Calculated properties

CsIBr6 [R-3m] | PBEsol (remark: doubtful) | CBM effective mass: 0.30 mₑ
Al2AuCuO4 [P-6m2], (1+1) SL | GAM (remark: doubtful) | mh* (harmonic average over directions): 0.793 mₑ
ordered Sr0.5Ca0.5Si2 [P-3m1] | PBEsol (remark: doubtful) | intraband plasma frequency ωp (E ∥ c): 2.673 eV
CuYS2 [R-3m] | PBEsol | frequency of the lowest Γ-point optical mode (negative values denote imaginary frequencies): 69.55 cm-1 | mean clamped-ion dielectric constant: 5.984 | n∞ (orientational average): 2.446 | Δn (ne − no): 0.205
ordered NaBeP0.5As0.5 [P-6m2] | PBEsol | frequency of the lowest Γ-point optical mode (negative values denote imaginary frequencies): 81.80 cm-1 | mean clamped-ion dielectric constant: 7.942 | n∞ (orientational average): 2.818
RhIrRuTa [Pmmm] | PBEsol | electronic density of states near the Fermi level (within about 0.2 eV): 0.718 states/eV per atom | average vF: 4.927 10⁵ m/s | G_VRH: 180.5 GPa | E_Hill: 455.6 GPa | free-carrier plasma energy averaged over all directions: 6.077 eV | direction-averaged ρλ: 7.444 10⁻¹⁶ Ω m²
stannite-type copper cadmium tin selenide | BLYP+D3 (remark: without LO-TO splitting) | ω_max(Γ): 231 cm-1
Ga4AlP2Bi2Sb [Cm] | r²SCAN | E_form: -0.2 eV atom⁻¹
mercury monobromide [I4/mmm] | rev-vdW-DF2 | volume: 31 Å³ per atom; vs measured: volume = 30.00 Å³/atom (diffraction)
ordered Cs0.25Rb0.5K0.25F [Imm2], with the lattice vectors of CsRb2AgF4 | SG4 | calculated Eg^dir: 5.117 eV
CN [Pnnm] | mBEEF | volume: 6 Å³ per atom
ordered Hg0.8Zn0.2Se0.4Te0.6 [Imm2], strained +4.5% in shear between [001] and [010] | PET-OMAD-S (machine-learned potential) (remark: without LO-TO splitting) | ω_max(Γ): 183 cm-1
HfHgCl6 [R-3] | PBEsol | c13: 16.03 GPa | c33: 47.10 GPa | c44: 9.45 GPa | ν (Hill average): 0.297 | aggregate compressional wave velocity VP: 2.679 km/s | transverse acoustic velocity vT in polycrystalline form: 1.439 km/s
RbO [Immm] | LDA | calculated bandgap energy: 1.6 eV
silver tetracyanoborate [P-43m], uniaxial strain ∥ [001]: -2% | mTASK | calculated Eg^dir: 5.219 eV
ordered ZrMoAl0.75Ga0.25 [Amm2] | r²SCAN (remark: without LO-TO splitting) | ω_max(Γ): 365 cm-1
BaN2 [C2/c] | PBEsol | a-axis length: 7.038 Å | lattice constant b: 4.354 Å | unit-cell edge length c: 7.192 Å | density: 5.155 g/cm3 | mean nearest-neighbour distance: 1.684 Å | β angle of the conventional unit cell: 104.8 °; vs measured: a = 7.161, b = 4.378, c = 7.219 Å (298 K, powder X-ray diffraction, on the paper's own axes)
Al4FeNi3 [P4/mmm] | r²SCAN | bulk elastic modulus: 181 GPa
SnCdNa2Se4 [I-4] | PBEsol | mean clamped-ion dielectric constant: 5.525 | n∞ (orientational average): 2.351
Ga2AgNaS4 [I-4] | vdW-DF3-opt2 | volume: 22 Å³ per atom
In2Au [P4/mmm] | PBEsol | E_form: -0.1 eV atom⁻¹; vs measured: In2Au (Fm-3m): formation enthalpy = -18 kcal/mol, or -0.26 eV/atom (298.15 K)
CaAl2S4 [P-42m] | LDA | frequency of the lowest Γ-point optical mode (negative values denote imaginary frequencies): 91.58 cm-1
Sc6YInO12 [R-3] | LMBJ | mh* (harmonic average over directions): 2.748 mₑ
ordered Cs0.5Rb0.5LiSe [P4mm] | optB88-vdW | volume: 28 Å³ per atom
ordered Cd0.2Mg0.6Zn0.2S0.4Te0.6 [Cm], -0.8% (001) biaxial strain | HSE06 | calculated bandgap energy: 2.1 eV
HfNb3N4 [Pmm2] | MACE-MPA-0 (machine-learned potential) (remark: without LO-TO splitting) | ω_max(Γ): 616 cm-1
TaSbO5 [P4/nmm] | PBEsol | E_form: -2.0 eV atom⁻¹
TaAu [P4/nmm] | PET-OMat-S (machine-learned potential) (remark: without LO-TO splitting) | ω_max(Γ): 141 cm-1
GaZn2Ge [R3m] | LDA | volume: 17 Å³ per atom
Al2CaSe4 [Cccm] | LDA (remark: doubtful: it includes the strain energy of another functional's geometry) | E_form: -1.2 eV atom⁻¹
CuRuMo [I4mm] | PBEsol | calculated bandgap energy: 0.0 eV
BiGd2O2 [I4/mmm], -1% (001) biaxial strain | PBEsol | net magnetization: 2.8 μ_B/atom